According to SevenNet-l3i5 (machine-learned potential), Bi1 Na1 O6 Zr2 (space group No. 25) (remark: without LO-TO splitting) has a top zone-centre optical mode of 734 1/cm.
According to PET-OMat-S (machine-learned potential), As2 Bi1 Cd3 N1 (space group No. 187) (remark: without LO-TO splitting) has a top zone-centre optical mode of 337 1/cm.
According to SevenNet-0+D3(BJ) (machine-learned potential), Cd2 Mn1 Te4 Zn1 (space group No. 8) (remark: without LO-TO splitting) has a top zone-centre optical mode of 186 1/cm.
At the LAK level, silicon (Si) (remark: without LO-TO splitting) shows a top zone-centre optical mode of 521 1/cm. Experimentally, it has a highest zone-centre phonon of 520 cm⁻¹ (diamond cubic, single crystal, micro-Raman).
According to PET-OMat-S (machine-learned potential), As1 Ga3 N1 P1 (space group No. 156) (remark: without LO-TO splitting) has a top zone-centre optical mode of 547 1/cm.
At the DFT-PBEsol level, TiNbRu2 (space group P4/mmm) (remark: without LO-TO splitting) shows a top zone-centre optical mode of 298 1/cm.
At the PET-OMat-S (machine-learned potential) level, yttrium platinum bismuthide (YPtBi) (space group No. 216) (-4.5% biaxial strain in the (111) plane) (remark: without LO-TO splitting) shows a top zone-centre optical mode of 173 1/cm.
At the DFT-PBE level, B1 In3 N4 (space group No. 156) (remark: without LO-TO splitting) shows a top zone-centre optical mode of 1136 1/cm.
According to EAM (force field), ruthenium (Ru) (+3% biaxial strain in the (10-10) plane) (remark: without LO-TO splitting) has a top zone-centre optical mode of 348 1/cm.
At the PET-MAD-S 1.6+D3(BJ) (machine-learned potential) level, cinnabar-type HgSe (space group P3221) (+2.25% biaxial strain in the (0001) plane) (remark: without LO-TO splitting) shows a top zone-centre optical mode of 228 1/cm. When unstrained HgSe (F-43m) is measured, the highest zone-centre phonon is 133 cm⁻¹ (90 K, Raman scattering).
At the DFT-PBEsol level, Ge1 Hg1 Na2 O4 (space group No. 25) (remark: without LO-TO splitting) shows a top zone-centre optical mode of 594 1/cm.
At the SevenNet-l3i5 (machine-learned potential) level, O6 Ru1 Sn1 Sr2 (space group No. 123) (remark: without LO-TO splitting) shows a top zone-centre optical mode of 722 1/cm.
At the DFT-PBE level, KNaLi2Se2 (space group P4mm) (remark: without LO-TO splitting) shows a top zone-centre optical mode of 377 1/cm.
According to DFT-PBE, S1 Te1 Zn2 (space group No. 115) (remark: without LO-TO splitting) has a top zone-centre optical mode of 250 1/cm.
At the DFT (LDA) level, α-molybdenum disilicide (remark: without LO-TO splitting) shows a top zone-centre optical mode of 443 1/cm. Measurements on it find a highest zone-centre phonon of 440 cm⁻¹ (Raman scattering).
At the DFT (LDA) level, a nanosheet of gallium telluride (GaTe) (+0.75% biaxial strain in its plane) (remark: without LO-TO splitting) shows a top zone-centre optical mode of 290 1/cm.
According to DFT-PBEsol, Ag1 F6 K2 Tl1 (space group No. 225) (remark: without LO-TO splitting) has a top zone-centre optical mode of 413 1/cm.
At the DFT-r2SCAN level, Ba2 La1 Nb1 O6 (space group No. 12) (-2.4% biaxial strain in the (001) plane) (remark: without LO-TO splitting) shows a top zone-centre optical mode of 777 1/cm.
At the PET-OMAD-S (machine-learned potential) level, Bi1 Ge1 Hg1 Sb1 (space group No. 160) (remark: without LO-TO splitting) shows a top zone-centre optical mode of 189 1/cm.
At the DFT-PBEsol level, K4Br3Cl (space group Im-3m) (remark: without LO-TO splitting) shows a top zone-centre optical mode of 125 1/cm.
According to PET-OMat-S (machine-learned potential), Co2 Nb1 Sc1 Sn2 (space group No. 160) (remark: without LO-TO splitting) has a top zone-centre optical mode of 245 1/cm.
At the PET-OMat-S (machine-learned potential) level, Hg2 Se1 Te1 (space group No. 160) (on the lattice of Cd2SeTe) (remark: without LO-TO splitting) shows a top zone-centre optical mode of 153 1/cm.
According to SevenNet-l3i5 (machine-learned potential), LiGaSTe (space group P3m1) (remark: without LO-TO splitting) has a top zone-centre optical mode of 307 1/cm.
At the DFT-PBEsol level, Ag3 Zn1 (space group No. 166) (remark: without LO-TO splitting) shows a top zone-centre optical mode of 210 1/cm.